Computed values

| Crystal | Space group | System | Theory | Remark | Result | experiment |
|---|---|---|---|---|---|---|
| clean p(2×2)-reconstructed Si(100) surface with asymmetric dimers | - | reaction PH3 → PH2* + H*, 10 Pa gas pressure, 1.18 nm² cell | transition-state theory on rev-vdW-DF2//r2SCAN+rVV10 | this method missed its lab check on sticking probabilities; a lower path may exist | Arrhenius parameter Ea for the rate constant from the adsorbed state at 250 °C 0.30 eV; lg(k/s⁻¹) for the reaction starting from the adsorbed state, 250 °C 9.4; log10 kr (reverse reaction, kr in s⁻¹) at 250 °C 2.4; base-10 logarithm of the per-site forward rate in s⁻¹ at 250 °C, assuming no reverse reaction 4.6 | - |
| amorphous oxide of In and Ga in the atomic ratio 3:1 | - | O atom (bonded to 3 In at 2.10 to 2.22 Å), defect-free, melt-quenched sample 2 | LAK on r2SCAN geometries | such values missed their lab check; a learned potential made the glass | C_Q (e²qQ/h) of ¹⁷O 4.20 MHz | - |
| the gas-phase dissociation GeMe(NH2)2 → GeMe(NH2) + NH2 | - | - | B2GP-PLYP-D3(BJ)//ωB97X-D3(BJ) | not checked against measurements | BDE at 0 K 1.88 eV | - |
| dissociative electron attachment to gas-phase AlCl(NH2)2 yielding Al(NH2)2⁻ + Cl | - | - | B2GP-PLYP-D3(BJ)//ωB97X-D3(BJ) | not checked against measurements | minimum energy thermochemically required for the reaction at 0 K 4.24 eV | - |
| F on O's site in amorphous In-Ga-Zn oxide (In:Ga:Zn = 3:1:2) | - | charge +1, as a fluoride ion, with F bonded to Ga at 2.02 Å, In at 2.21 Å, In at 2.59 Å | r2SCAN | a learned potential made the glass | maximum harmonic wavenumber ν̃_max of the defect atoms, host held fixed 360 cm^-1; Bader charge on that F atom -0.80 e | - |
| isolated neutral F–W atom pair | - | lowest-lying state found, measured from the free-atom dissociation limit | scalar-relativistic MP2 | not checked against measurements; lacks spin-orbit coupling, which matters here | interaction energy ΔE_int at 1.4 Å 1.344 eV; interaction energy ΔE_int at 1.5 Å -1.919 eV; interaction energy ΔE_int at 1.6 Å -3.698 eV | - |
| gas-phase reaction RhCp(vtms)(CO) → RhCp(vtms) + CO | - | vtms: vinyltrimethylsilane | ωB97M(2)//PBE0-D3(BJ) | not checked against measurements | bond-breaking enthalpy at 298 K 167.0 kJ mol⁻¹ | - |
| gas-phase reaction RuCp2 → RuCp + Cp | - | - | ωB97M-V//PBE0-D3(BJ) | not checked against measurements; unsure, as CCSD(T) disagrees | bond-breaking enthalpy at 298 K 579.8 kJ mol⁻¹; reaction free energy at 298 K and 1 bar 508 kJ mol⁻¹; reaction free energy at 500 K and 1 bar 459 kJ mol⁻¹; reaction free energy at 700 K and 1 bar 411 kJ mol⁻¹ | - |
| baddeleyite-type hafnium(IV) oxide | - | H_O center, net defect charge -1, hydrogen shifted from the triply coordinated oxygen position on relaxation | HSE06 | - | interatomic distance between H and the closest of the hafnium atoms neighboring it or its unrelaxed position 2.00 Å; H–Hf distance for the 2nd nearest Hf atom among the neighbors of H and of its initial site 2.11 Å; d(H–Hf) for the 3rd closest Hf neighboring H or its starting site 2.18 Å; interatomic distance between H and the closest of the oxygen atoms neighboring it or its unrelaxed position 2.42 Å; H–O distance for the 2nd nearest O atom among the neighbors of H and of its initial site 2.51 Å; d(H–O) for the 3rd closest O neighboring H or its starting site 2.52 Å | - |
| cleavage of the Ge–Si bond by aqueous F⁻ in the Ge(SiH3)2F-SiH3 cluster model of SiGe | - | 3 additional explicit water molecules, 1 M etchant, associative pathway, not the lowest path found | ωB97M-V/SMD//B3LYP-D4 | this method missed its lab check; rough, as a constrained structure stands in for a saddle; ωB97M-V's barriers for Ge and SiGe are far above those from measured etch rates | largest free energy barrier at 25 °C measured from the reactants or any preceding minimum 148.8 kJ mol⁻¹ | - |
| alpha-quartz silicon(IV) oxide | - | Fe_i center, charge +2, spin 2, about C1 symmetry, nucleus: O with 2 Si at 1.66 to 1.67 Å and 1 Fe at 2.25 Å, 2.25 Å from the atom with the most spin | HSE06 | - | a_iso(¹⁷O) -8.01 MHz; b(¹⁷O) in A∥ = a + 2b -1.88 MHz; local spin population from Voronoi analysis 0.038 electrons; s-orbital spin population in the atom's PAW sphere 0.004 electrons; net p-electron spin within the atom's projector augmented-wave sphere 0.025 electrons | - |
| antiperovskite Sc3InN | Pm-3m | - | r2SCAN | - | unit-cell edge length a 4.455 Å | a = 4.45 Å (powder) |
| wurtzite CoO(0001) with 5.7 bridging OH per nm² (a model of cobalt's native oxide) | - | reaction Ru(tmm)(CO)3 → C7H5O3Ru* + H* (by C-H scission; Ru(tmm)(CO)3 = tricarbonyl(trimethylenemethane)ruthenium) at a full inhibitor layer of acetic acid (bound by AcOH + OH* → C2H3O2* + H2O; 5.7 per nm²), 1.40 nm² cell, gas at 10 Pa | transition-state theory on rev-vdW-DF2//r2SCAN+rVV10 | not checked against measurements; from a constrained structure, not a true saddle; the final products' energy is unknown; this method nearly closes the oxide's gap; with estimated vibrations | log10(net TOF / s⁻¹) at 150 °C, without competing reactions -36.9; log10(net TOF / s⁻¹) at 250 °C, without competing reactions -30.0; log10(net TOF / s⁻¹) at 350 °C, without competing reactions -25.2 | - |
| hexagonal tantalum(III) nitride | P-6m2 | free-standing [10-10] NW (diameter 0.99 nm), 36-atom Ta18N18 repeat unit | PBEsol on rescaled r2SCAN geometries | - | DOS at EF 0.224 states/(eV atom) | - |
| amorphous indium gallium zinc oxide with an atomic ratio of In:Ga:Zn = 1:4:1 | - | Ga atom (neighbours O at 1.89, 1.93, 1.98 and 2.18 Å; nearest metal Ga at 2.68 Å; 5.16 Å from the defect) with the most spin in its sphere at an O vacancy holding one H (charge 0; as H on metal; the missing O was bonded to 2 Ga; nearest metals Ga at 1.8 Å, Ga at 2.5 Å, Zn at 2.7 Å, Ga at 2.8 Å and Zn at 3.0 Å) | r2SCAN | a learned potential made the glass; this form is never the stable one in HSE06 | s-orbital spin population in the atom's PAW sphere 0.137 electrons; α minus β p-electron population in the atom's PAW sphere 0.094 electrons; spin-up minus spin-down d occupation in the atom's PAW sphere 0.005 electrons | - |
| bare anatase TiO2(101) | - | ordered monolayer of the alcohol C4H10O (R-OH → RO* + H*, R = butyl, H* on a surface anion), 2.58 molecules per nm², 1 per cell | BEEF-vdW on rev-vdW-DF2 geometries | this kind of calculation missed its lab check; such changes were mostly too negative; protons moved, so the layer isn't quite the equation's product | work function shift ΔΦ on coating (vacuum-level step, excluding band bending) -1.85 eV | - |
| an isolated pair of neutral Cl and Y atoms | - | lowest electronic state found, classical scattering by the repulsive part of the potential, by centre-of-mass energy | scalar-relativistic ωB97M-V | not checked against measurements | diffusion cross section at 100 eV 4.19 Å²; diffusion cross section at 300 eV 2.47 Å²; diffusion cross section at 1000 eV 1.19 Å²; diffusion cross section at 3000 eV 0.568 Å² | - |
| an isolated pair of neutral He and Cu atoms | - | lowest electronic state found, spin-unrestricted | scalar-relativistic r2SCAN | - | ⟨S²⟩ at 0.25 Å 0.76; ⟨S²⟩ at 0.3 Å 0.75; ⟨S²⟩ at 0.35 Å 0.75; ⟨S²⟩ at 0.4 Å 0.75; ⟨S²⟩ at 0.45 Å 0.75; ⟨S²⟩ at 0.5 Å 0.75 | - |
| amorphous In-Ga-Zn oxide (In:Ga:Zn = 2:1:2) | - | O atom (bonded to 2 Ga and 2 Zn at 1.83 to 2.24 Å), defect-free, quenched sample 3 | r2SCAN | such values missed their lab check; a learned potential made the glass | C_Q (e²qQ/h) of ¹⁷O 4.70 MHz; asymmetry parameter of the nuclear quadrupole interaction 0.68 | - |
| N2O* decomposition to N2* + O* over Ru(0001) in the presence of coadsorbed ethylcyclopentadienyl (EtCp) at 1.9 nm⁻² | - | cell cross-section 1.59 nm^2 | optB88-vdW//rev-vdW-DF2 | the same calculation in rev-vdW-DF2 missed its lab check on clean surfaces' barriers; the barrier may be too high, as the path starts above the reactants' lowest state; the saddle has no imaginary mode on a rigid slab; the saddle is mainly another motion than the bond's breaking; the clean surface's value is doubtful; the clean surface's cell may differ in width | ΔΔE_TS (covered − clean, each vs. gas phase) 0.10 eV | - |
| a 5-atom Ru cluster on monolayer h-BN | - | unreacted with the surface | PBEsol | the same calculation in r2SCAN+rVV10 missed its lab check | energy of the heaped or upright form less the flat-lying form -2.22 eV | - |
| amorphous Si3N4, surface groups: 4.3 NH2/nm² + 4.3 NH/nm² | - | reaction N-H* + Hf(MeCp)2Me2 → N-Hf(MeCp)2Me* + CH4 (Hf(MeCp)2Me2 = dimethylbis(methylcyclopentadienyl)hafnium) at a full inhibitor layer of acetylacetone (enol) (bound by Hacac + NH2* → C5H7O2* + NH3; 3.4 per nm²), less one molecule per cell,, 10 Pa gas pressure, 1.16 nm² cell | transition-state theory on rev-vdW-DF2//r2SCAN+rVV10 | not checked against measurements; its edge-sharing tetrahedra may be unusually reactive; one patch of a glass that a learned potential made; the slab has a lower form; with estimated vibrations | Arrhenius parameter Ea for the rate constant from the adsorbed state at 250 °C 2.46 eV; lg(k/s⁻¹) for the reaction starting from the adsorbed state, 250 °C -12.4; log10 of the reaction probability per impingement at T = 250 °C -24.1 | - |
| cleavage of the Mo–O bond by aqueous F⁻ in the MoO2(OH)-OMoO2OH cluster model of MoO3 | - | microsolvated by 3 extra waters, 1 mol/L etchant, metal binds the entering ligand first | ωB97M-V/SMD//B3LYP-D4 | this method missed its lab check; the change with temperature is unreliable; the vibrations don't confirm a saddle; the metal has fewer neighbors than in many solids, so may react far more easily than its film; the metal may hold too few waters; ωB97M-V's barriers on metals are below measured ones; forms with a further bridge, which can be much lower, were left out | largest free energy barrier at 80 °C measured from the reactants or any preceding minimum 28.6 kJ mol⁻¹; log10 of the Eyring rate constant per bond (s⁻¹) at 80 °C and 1 M etchant 8.6 | - |
| (111) SrF2 | - | reaction Sr(acnac)* + F* → Sr vacancy + SrF(acnac)(g) (acnac = 4-iminopent-2-en-2-olate) at a top Sr atom (originally bonded to 7 F), 1.29 nm^2 surface supercell | RPBE//r2SCAN+rVV10 | not checked against measurements | energy required for desorption of the etch product 3.66 eV | - |
| vapor-phase GeF2(NH2) splitting into neutral GeF2 and NH2 fragments | - | - | ωB97M-V//ωB97X-D3(BJ) | not checked against measurements | BDE at 0 K 1.28 eV | - |
| surface-fluorinated monoclinic ZrO2(-111) (F coverage: 18.0 atoms/nm²) | - | reaction Zr* + 4 F* + 2 SiBr4(g) → Zr vacancy + ZrF2Br2(g) + 2 SiFBr3(g) at a top Zr atom (originally bonded to already come out onto the surface, 6.4 Å from its site, and has 6 F), reconstructed surface, 1.33 nm² cell | HSE06-D3(BJ)//r2SCAN+rVV10 | r2SCAN+rVV10 missed its lab check on which materials etch; the surface has many rebuilt forms, and lower ones may exist; the surface is metastable, as it has a lower form | ΔE_rxn per atom removed (overall reaction) 1.89 eV | - |
| orthorhombic V2B3 (vanadium boride) | Cmcm | - | rev-vdW-DF2 | - | cell volume per atom 8.3 Å³/atom | volume 8.41 Å³/atom (diffraction) |
| cyclo[C(CHC)CHCHCHCHCH]* + O* → cyclo[C(CC)CHCHCHCHCH]* + OH* on Mo(111) | - | - | RPBE//rev-vdW-DF2 | - | E_act vs. separately adsorbed reactants 1.54 eV | - |
| a-InGaZnO4 (cooling rate 3 K/ps) | - | O atom (bonded to 1 In, 1 Ga and 1 Zn; to 1 In, 1 Ga and 2 Zn without the defect; 3.38 Å from the defect) at an O vacancy holding one H (charge +1; as H on metal; the missing O was bonded to 2 Ga and 2 Zn; nearest metals Zn at 1.6 Å, Zn at 2.2 Å, Ga at 2.3 Å, Ga at 2.6 Å and Ga at 3.5 Å) | HSE06 on r2SCAN geometries | such values missed their lab check; a learned potential made the glass | C_Q (e²qQ/h) of ¹⁷O 3.57 MHz | - |
| amorphous Ga2O3 | - | Ga atom (neighbours O at 1.82, 1.84, 1.89 and 1.91 Å; H at 1.79 Å; nearest metal Ga at 3.05 Å; 1.79 Å from the defect) at interstitial H (charge 0; as H on metal; nearest metals Ga at 1.8 Å, Ga at 2.5 Å, Ga at 2.5 Å, Ga at 2.8 Å and Ga at 3.0 Å) | HSE06 on r2SCAN geometries | a learned potential made the glass; this method's Ga and In couplings were 30 to 70% too small in two measured radicals; the isotropic part lacks core polarization; this form is never the stable one in HSE06 | Ga-69 isotropic HFCC -210 MHz; principal value of A(⁶⁹Ga) with the smallest magnitude -176 MHz; intermediate-magnitude principal component of the gallium-69 hyperfine interaction -224 MHz; largest-magnitude principal value of the ⁶⁹Ga hyperfine tensor -230 MHz | - |
| La-substituted polar orthorhombic Hf0.5Zr0.5O2 with La on 12.5% of cation sites and 3.12% of the O sites vacant to compensate it | - | coherently strained (111) film, +2% biaxial, disorder represented by one Hf14Zr14La4O62 quasirandom cell, single ferroelectric domain, 1-axis long, 3-axis parallel to the fluorite-referenced polarization | LDA | not checked against measurements; the polar phase is strongly distorted | piezoelectric coefficient e33 -0.37 C/m2; piezoelectric coefficient e31 -1.07 C/m2; piezoelectric coefficient e32 -1.17 C/m2; piezoelectric coefficient e15 -0.07 C/m2; piezoelectric coefficient e24 0.77 C/m2 | - |
| orthorhombic scandium monosilicide(110) | Cmcm | outer planes as cut: Sc/Sc/Si/Si at depths of 0.0/1.0/2.1/2.7 Å, axes: 4.0 × 9.9 × 3.7 Å | rev-vdW-DF2 | not checked against measurements | surface energy σ (at mid-range chemical potentials) 2.41 J m⁻²; surface energy σ (Si-poor limit) 1.96 J m⁻²; surface energy σ (Si-rich limit) 2.87 J m⁻² | - |